Simulation summary

BaLaAuS3 (Pnma); r2SCAN+rVV10; field gradient's asymmetry (Ba): 0.16
tetragonal AlGaFe (I4mm); r2SCAN + SOC; orbital moments (spins along c, Fe): 0.035 μB; orbital moments (spins along [1 −1 0], Fe): 0.035 μB
tetragonal AlV2Sb3 (P-4m2); r2SCAN + SOC; magnetic anisotropy constant: -0.12 MJ/m³; magnetic anisotropy energy: -0.042 meV per magnetic atom
triclinic BaH2SiP4O14 (P-1), temp. 600 K; r2SCAN; median lifetime (heat carriers): 1.2 ps
cubic ZnPtCoTi (F-43m); r2SCAN + SOC; orbital moments (spins along c, Co): 0.038 μB; orbital moments (spins along c, Pt): 0.027 μB; orbital moments (spins along a, Co): 0.040 μB
InP0.6875Sb0.3125/AlSb on InAs0.8125Sb0.1875(001); HSE06 + SOC; electron barrier from the first layer into the second: 1.043 eV; computed first layer's gap: 0.489 eV
KLiHgS2 (I-4m2); r2SCAN; field gradient Vzz (Hg): 2.76 ×10²¹ V/m²; field gradient's asymmetry (Hg): 0.00; quadrupole coupling size (Hg): 25.8 MHz; highest NQR line (Hg): 12.9 MHz
monoclinic Fe2Na3Cl8 (C2/m); HSE06; computed band gap: 0.50 eV
monoclinic mercury(II) hydroxide nitrate (P2_1/c), Eu atom occupying a Hg lattice site (Eu_Hg), equilibrated with the crystal's decomposition phases; r2SCAN+rVV10 with HSE06 band edges; formation energy with Fermi level in mid gap: 0.50 eV
monoclinic BaSCNCl (P2_1/m), temp. 300 K; r2SCAN; frequency below which heat is carried (90%): 106 cm-1
orthorhombic AlGaPtSc (Cmc2_1); r2SCAN; field gradient Vzz (Pt): 12.9 ×10²¹ V/m²; field gradient's asymmetry (Pt): 0.21
monoclinic IrNa2H2F8 (C2/m); r2SCAN; field gradient Vzz (Ir): -35.8 ×10²¹ V/m²; field gradient's asymmetry (Ir): 0.00
tetragonal Bi2Ba4O (I4mm), Ba interstitial (Ba_i), Δμ at the growth limit of lowest defect ΔH_f; r2SCAN+rVV10 with HSE06 band edges (remark: further charges may be stable); formation energy with Fermi level at valence band top (charge +2): -0.66 eV
hexagonal Cu4Hf3Ge2 (P-62m), neutral Ge monovacancy (V_Ge), Ge-rich; r2SCAN (remark: ends as Cu on Ge's site, 4.2 Å from a vacancy of Cu); change of net moment: 0.0 μB
delafossite CuTaN2 (R-3m); GW (G0W0 from r2SCAN); computed band gap: 1.22 eV [expt.: band gap 1.5 eV (delafossite, powder, diffuse reflectance)]
Ga0.9375In0.0625N/In0.25Al0.4375Ga0.3125N heterostructure, strained to Ga0.9375In0.0625N (0001); HSE06 + SOC (remark: the electron barrier from the first layer into the second missed its lab check); electron barrier from the first layer into the second: -0.060 eV; computed second layer's gap: 3.055 eV
KAgHfTe$_2$Se (P2$_1$/m, monoclinic), Tb incorporated on the Ag sublattice; DD-RSH-CAM (remark: further charges may be stable; 4f levels left out); transition level above valence band (+2/+1): 0.41 eV; transition level below conduction band (+2/+1): 0.39 eV
tetragonal In2PdIr (P4/mmm), 193Ir Mössbauer spectrum; r2SCAN; quadrupole splitting (Ir): 1.04 mm/s; field gradient Vzz (Ir): 6.77 ×10²¹ V/m²; field gradient's asymmetry (Ir): 0.00
monoclinic YSeO3F (P2_1/m), O-on-F antisite (O_F), Δμ at the growth limit of lowest defect ΔH_f; r2SCAN with HSE06 band edges; formation energy with Fermi level at valence band top (charge +2): 1.48 eV; formation energy with Fermi level at valence band top (charge +1): 1.46 eV; formation energy with Fermi level at valence band top (charge 0): 1.98 eV; formation energy with Fermi level at valence band top (charge -1): 3.53 eV
tetragonal InPd6Ni (P4/mmm); r2SCAN; quadrupole coupling size (In): 21.4 MHz; highest NQR line (In): 3.52 MHz
LaSbO4 (P21/c), W on Sb's site; r2SCAN with HSE06 band edges (remark: further charges may be stable); zero phonon line (hole capture at charge -1): 3.91 eV; relaxation energy (hole capture at charge -1): 1.87 eV; mean phonon energy (hole capture at charge -1): 40 meV; lower bound on the Huang Rhys factor (hole capture at charge -1): 46.4; classical barrier to nonradiative capture (hole capture at charge -1): 0.56 eV; emission peak if radiative (hole capture at charge -1): 2.04 eV
cubic Hf3CaBa4O12 (Im-3m); r2SCAN; Curie temperature: 121 K; spin wave stiffness: 1420 meV Å²; exchange stiffness: 3.7 pJ/m
Sc2TiNi9 (P4/mmm); r2SCAN + SOC; magnetic anisotropy constant: 0.0053 MJ/m³; magnetic anisotropy energy: 0.0005 meV per magnetic atom
tetragonal Sn3GaPd4Sr2 (P-4m2); r2SCAN; elastic constant (C44): 13.0 GPa
6H-Ir2InBa3O9; r2SCAN; Curie Weiss temperature: 25 K; fastest magnon speed: 10 km/s; slowest magnon speed: 7.9 km/s
orthorhombic In3IrLa6 (Pnnm), 193Ir Mössbauer spectrum; r2SCAN; quadrupole splitting (Ir): -6.29 mm/s; field gradient Vzz (Ir): -39.8 ×10²¹ V/m²; field gradient's asymmetry (Ir): 0.39
amorphous Ge0.1Sb0.22Se0.68; HSE06 (remark: a learned potential made the glass); computed gap without tail states: 2.151 eV
monoclinic GaCd2CuS4 (Cm); r2SCAN; rms displacement along one axis at 0 K (Cu): 0.058 Å; rms displacement along one axis at 0 K (Cd): 0.046 Å; rms displacement along one axis at 0 K (Ga): 0.045 Å; rms displacement along one axis at 0 K (S): 0.052 Å
C15 Bi2Cs; HSE06, corrected for spin-orbit coupling; energy of formation: -0.35 eV per atom
tetragonal AuLaSb2 (P4/nmm); r2SCAN; elastic constant C11: 117 GPa; elastic constant C12: 46.8 GPa; elastic constant C13: 49.7 GPa; elastic constant C33: 92.6 GPa
trigonal ZnMg2As2 (P3m1); r2SCAN; hole polaron mass: 0.42 m_e
triclinic Al11O15N (P1), N-on-Al antisite (N_Al), Wyckoff position 1a (0.52, 0.24, 0.86); r2SCAN with HSE06 band edges; unpaired electrons (charge +2): 2